DFT results

crystal, space group, system, expt., functional, remark, maximum local spin moment [Bohr magnetons]
PtSn2V2Se10, "Cm, monoclinic", -, -, hybrid DFT (HSE06), -, 1.847
Sc8CoAu5Cu2, "I4/mmm, tetragonal", -, -, DFT (r2SCAN), doubtful, 1.633
Ti2VO6, "P42/mnm, tetragonal", -, -, vdW-DF2, -, 0.836
Sc7BCl12, "R-3, rhombohedral", "titanium-for-scandium substitution (next to 6 Cl), 1 of 14 replaced", -, DFT (r2SCAN), doubtful, 1.685
Cu2MnGeS4, "Fmm2, orthorhombic", -, "Cu2MnGeS4 (Pmn21): ordered moment = 4.3 μB (for Mn, neutron diffraction)", hybrid DFT (HSE06), -, 4.391
KNa2CrO4, I-42m, "(100) surface, 14.4 Å film", -, EV93, -, 0.967
CsLiFeS2, "Cmme, orthorhombic", -, -, WC, -, 3.158
Mg2MnGaN4, Pmn21, "(010) surface, 11.4 Å film", -, MS1, -, 1.705